[PET-MAD-S 1.6 (machine-learned potential)] Ga₃NPSb (space group #156): elastic constant C44 = 33.62 GPa, ν_VRH = 0.325, polycrystalline longitudinal sound velocity = 4.724 km s⁻¹, polycrystalline transverse sound velocity = 2.405 km s⁻¹, elastic-constant Debye temperature T_D = 297.4 K
[MACE-MPA-0+D3(BJ) (machine-learned potential)] GaAlN2 (space group P3m1), -0.75% biaxial strain in the (0001) plane: cell volume per atom = 10.8 A^3/atom
[RPBE] Ba2MnMoO6 (space group Fm-3m): largest local spin magnetic moment μ_spin = 3.648 μB [measured: ordered moment = 3.87 μB (for Mn, 1.5 K, neutron powder diffraction)]
[r2SCAN] NiAs-type NiS, +2.4% equibiaxial strain in (112̄0): near-Fermi-level density of states (DOS, window half-width ≈ 0.2 eV) = 0.577 states/eV per atom
[MACE-MPA-0 (machine-learned potential)] ordered InSb₀.₇₅As₀.₂₅ (space group #215): formation energy = -0.14 eV per atom
[PBEsol] Nb₄AlC₃ MAX phase: lattice constant a = 3.120 angstrom, unit cell dimension c = 24.12 angstrom, D_calc = 7.098 g/cm^3, average nearest-neighbor distance ⟨d_NN⟩ = 2.267 angstrom, minimum first-shell coordination distance d_min of Al = 2.880 angstrom, longest Al bond length in the first coordination shell = 3.120 angstrom [measured: a = 3.13, c = 24.12 Å, density = 7 g/cm³ (413 MAX phase)]
[r2SCAN] Sr₂TiNbO₆ (space group #123), +1.5% equibiaxial strain in (001): near-Fermi-level density of states (DOS, window half-width ≈ 0.2 eV) = 0.227 states/eV per atom, ΔE vs. the undeformed cell = 6.898 meV atom⁻¹, mean in-plane stress (negative in compression) = 5.582 GPa
[PBE] Ge2BiGa3S8 (space group C222): lattice constant a = 7.524 angstrom, lattice constant b = 10.19 angstrom, unit cell dimension c = 7.553 angstrom, D_calc = 4.700 g/cm^3, average nearest-neighbor distance ⟨d_NN⟩ = 2.502 angstrom
[PET-OMat-S (machine-learned potential)] HfTa₂W₂C₅ (space group #44): formation energy = -0.37 eV per atom
[PBEsol] Ta₃Ti₂V₂C₇ (space group #166), +0.75% equibiaxial strain in (112̄0): unit cell dimension c = 52.46 angstrom, D_calc = 9.633 g/cm^3, average nearest-neighbor distance ⟨d_NN⟩ = 2.149 angstrom, minimum first-shell coordination distance d_min of C = 2.106 angstrom, longest C bond length in the first coordination shell = 2.207 angstrom, lattice strain perpendicular to the (112̄0) planes = -0.415 %
[Stillinger-Weber (force field)] ordered Hg₀.₅Zn₀.₅S (space group #156): Hill shear modulus = 28.09 GPa, polycrystalline Young's modulus (Hill) = 76.07 GPa, elastic constant C11 = 130.3 GPa, elastic constant C12 = 67.37 GPa, elastic constant C13 = 63.92 GPa, elastic constant C33 = 130.1 GPa
[PBE] TiTaNbCo₉ (space group #38), uniaxial [001] strain of -3%: ΔE vs. the undeformed cell = 3.773 meV atom⁻¹, uniaxial stress σ (positive in tension) = -9.915 GPa
[r2SCAN] HgZnSSe (space group #25): K_0 = 62 GPa
[LDA] GaN (space group #187): elastic constant C33 = 37.63 GPa, elastic constant C44 = 19.02 GPa, ν_VRH = 0.300 [measured: GaN (P63mc): Poisson's ratio = 0.23 (biaxial strain, survey of literature data, x-ray lattice strain)]
[LAK] Ti₂CGe MAX phase, uniaxial [0001] strain of +3% (remark: doubtful): near-Fermi-level density of states (DOS, window half-width ≈ 0.2 eV) = 0.386 states/eV per atom
[SevenNet-l3i5+D3(BJ) (machine-learned potential)] ordered Mg₀.₇₅Zn₀.₂₅F₂ (space group #47): cell volume per atom = 11.3 A^3/atom
[GFN1-xTB (tight binding)] AlP (space group #187), under 2 GPa: H − H(P63/mmc) = -132.3 meV atom⁻¹
[PET-OMat-S (machine-learned potential)] ordered Sn₀.₃₁₂₅Ge₀.₃₁₂₅Si₀.₃₇₅ (space group #8): cell volume per atom = 26.0 A^3/atom
[PBEsol] CsKAgInCl6 (space group P4/nmm): D_calc = 3.675 g/cm^3, average nearest-neighbor distance ⟨d_NN⟩ = 2.750 angstrom, lattice constant a = 7.299 angstrom, unit cell dimension c = 10.30 angstrom
[TPSS] La₂Mn₂O₃Se₂ (space group #139), in the ferromagnetic phase: near-Fermi-level density of states (DOS, window half-width ≈ 0.2 eV) = 0.153 states/eV per atom, spin polarization near the Fermi level = 37.93 %, largest local spin magnetic moment μ_spin = 4.285 μB [measured: La2Mn2O3Se2 (tetragonal layered, I4/mmm): ordered moment = 4.5 μB (for Mn, neutron powder diffraction)]
[PBEsol] Y₂Sc₂GaN₅ (space group #8): harmonic mean of the directional hole effective masses = 0.623 m0
[PBE+D3(BJ)] ordered In₀.₂₅Ga₀.₇₅S (space group #156): CBM effective mass = 0.18 m0
[PBEsol] HfSSe, atomically thin sheet: computed direct gap E_g,dir = 1.532 eV
[r2SCAN] cobalt pentlandite (Co₉S₈), +1.5% equibiaxial strain in (110): D_calc = 5.597 g/cm^3, average nearest-neighbor distance ⟨d_NN⟩ = 2.136 angstrom, minimum first-shell coordination distance d_min of S = 2.093 angstrom, longest S bond length in the first coordination shell = 2.378 angstrom, lattice strain perpendicular to the (110) planes = -1.160 % [measured: unstrained Co9S8 (pentlandite, Fm-3m): density = 5.34 g/cm³ (X-ray cell)]